{"compound": "cobalt monoaluminide (CoAl)", "space_group": "Pm-3m", "system": "in the unit cell of RhAl", "method": "DFT (PBE)", "elastic stiffness constant C44 [GPa]": 83.66, "largest local magnetic moment (spin contribution) [μ_B]": 0.084, "Poisson's ratio (Voigt–Reuss–Hill average)": 0.210, "longitudinal acoustic velocity (polycrystalline average) [km/s]": 5.569, "speed of sound (shear waves, polycrystal) [km/s]": 3.373, "ΘD (elastic) [K]": 466.0, "measured": "unstrained CoAl (Pm-3m): Debye temperature = 630 K (calorimetric, adiabatic low-temperature calorimetry)"}
{"compound": "BN2Sc", "space_group": "Cm", "system": "(001) biaxial strain, ε = -1%", "method": "DFT (PBE)", "strain energy Es [meV/atom]": 1.898, "average in-plane stress (tensile positive) [GPa]": -2.920}